Computed values

ordered Hf₀.₅Zr₀.₅B (space group P4/mmm) | PBE | density of states within about 0.2 eV of the Fermi level: 0.572 states/eV per atom | mean Fermi velocity: 6.446 10⁵ m/s
La3 N1 Sc1 (space group Pm3̄m) | PBEsol | density of states within about 0.2 eV of the Fermi level: 1.065 states/eV per atom | shear modulus (Hill average): 34.64 GPa | Young's modulus (Hill average): 87.44 GPa | elastic constant C11: 106.0 GPa | elastic constant C12: 38.93 GPa | elastic constant C44: 35.39 GPa
rutile IrO₂, at 4.5 GPa | LDA | density of states within about 0.2 eV of the Fermi level: 0.456 states/eV per atom
tetragonal LaC2 (space group I4/mmm), +1% biaxial strain in the (001) plane | r2SCAN | density of states within about 0.2 eV of the Fermi level: 0.320 states/eV per atom | mean Fermi velocity: 7.639 10⁵ m/s | Drude plasma energy (mean over directions): 5.773 eV | Drude plasma energy (in the basal plane): 5.261 eV | Drude plasma energy (along c): 6.680 eV | resistivity times mean free path, ρλ (mean over directions): 12.85 10⁻¹⁶ Ω m²
C2 Hf2 N1 Nb1 (space group I4mm) | rev-vdW-DF2 | density of states within about 0.2 eV of the Fermi level: 0.283 states/eV per atom
Al3 W2 (space group I4/mmm) | PBE+SOC | density of states within about 0.2 eV of the Fermi level: 0.494 states/eV per atom
rocksalt HfN | r2SCAN | density of states within about 0.2 eV of the Fermi level: 0.295 states/eV per atom | mean Fermi velocity: 11.28 10⁵ m/s
AlB2-type HfB2 (space group P6/mmm), at 2.5 GPa | PBEsol | density of states within about 0.2 eV of the Fermi level: 0.100 states/eV per atom | shear modulus (Hill average): 260.8 GPa | Young's modulus (Hill average): 594.0 GPa | elastic constant C11: 637.9 GPa | elastic constant C12: 74.89 GPa | elastic constant C13: 138.9 GPa; vs experiment: HfB2 (P6/mmm) at ambient pressure: shear modulus = 223 GPa (ceramic), Young's modulus = 500 GPa (polycrystal)
C1 Ti1 V1 (space group R3m) | r2SCAN+SOC | density of states within about 0.2 eV of the Fermi level: 0.832 states/eV per atom | mean Fermi velocity: 2.842 10⁵ m/s
Pd2In3 (space group P-3m1) | WC | density of states within about 0.2 eV of the Fermi level: 0.288 states/eV per atom
rhombohedral Sb (space group R3̄m), at 1 GPa | PBE (remark: doubtful) | density of states within about 0.2 eV of the Fermi level: 0.070 states/eV per atom
PdCd (space group P4/mmm) | AM05 | density of states within about 0.2 eV of the Fermi level: 0.250 states/eV per atom | mean Fermi velocity: 10.88 10⁵ m/s
Cu1 Sc1 Sn1 (space group F4̄3m) | rSCAN | density of states within about 0.2 eV of the Fermi level: 0.140 states/eV per atom
C1 Hf1 Ti1 W1 (space group P6̄m2) | PBE | density of states within about 0.2 eV of the Fermi level: 0.948 states/eV per atom
Ti1 W2 (space group I4/mmm) | PBEsol+SOC | density of states within about 0.2 eV of the Fermi level: 0.871 states/eV per atom | mean Fermi velocity: 4.563 10⁵ m/s
Ge | PBEsol | density of states within about 0.2 eV of the Fermi level: 0.018 states/eV per atom | shear modulus (Hill average): 47.92 GPa | Young's modulus (Hill average): 116.2 GPa | elastic constant C11: 114.5 GPa | elastic constant C12: 43.81 GPa | elastic constant C44: 58.77 GPa; vs experiment: shear modulus = 55 GPa (polycrystal, 298 K), Young's modulus = 132 GPa, C11 = 129.2 GPa (diamond, single crystal), C12 = 47.9 GPa (single crystal, 293 K, ultrasonic), C44 = 67 GPa (single crystal, 293 K, ultrasonic)
Sm-type Li | PBEsol | density of states within about 0.2 eV of the Fermi level: 0.495 states/eV per atom | mean Fermi velocity: 7.718 10⁵ m/s | Drude plasma energy (mean over directions): 6.524 eV | Drude plasma energy (in the basal plane): 6.496 eV | Drude plasma energy (along c): 6.579 eV | resistivity times mean free path, ρλ (mean over directions): 9.610 10⁻¹⁶ Ω m²; vs experiment: Li (Im-3m): plasma energy = 6.4 eV (Drude fit to optical data), plasma energy = 6.4 eV (by fitting optical data)
Nb₂CAs MAX phase | r2SCAN | density of states within about 0.2 eV of the Fermi level: 0.326 states/eV per atom
RuIrGeV (space group P4mm) | LDA | density of states within about 0.2 eV of the Fermi level: 0.855 states/eV per atom | mean Fermi velocity: 3.736 10⁵ m/s
Cu3Au-type NbIr₃ | PBEsol | density of states within about 0.2 eV of the Fermi level: 0.389 states/eV per atom | mean Fermi velocity: 6.127 10⁵ m/s | shear modulus (Hill average): 221.8 GPa | Young's modulus (Hill average): 548.2 GPa | elastic constant C11: 566.6 GPa | elastic constant C12: 235.6 GPa
famatinite Cu3SbS4 (space group I-42m), +1.5% shear strain between [110] and [001] | r2SCAN | density of states within about 0.2 eV of the Fermi level: 0.143 states/eV per atom | energy relative to the unstrained cell: 0.575 meV/atom | shear stress: 0.626 GPa
γ-VH2 (space group Fm-3m) | r2SCAN | density of states within about 0.2 eV of the Fermi level: 0.461 states/eV per atom | mean Fermi velocity: 3.531 10⁵ m/s | Drude plasma energy (mean over directions): 5.138 eV | resistivity times mean free path, ρλ (mean over directions): 7.095 10⁻¹⁶ Ω m²
In1 Li2 Mg1 (space group Fm3̄m) | r2SCAN | density of states within about 0.2 eV of the Fermi level: 0.281 states/eV per atom | mean Fermi velocity: 10.69 10⁵ m/s
ordered Nb₀.₂₅Ta₀.₇₅ (space group P4/mmm), in the NbMo₃ lattice | LDA | density of states within about 0.2 eV of the Fermi level: 1.213 states/eV per atom | mean Fermi velocity: 5.889 10⁵ m/s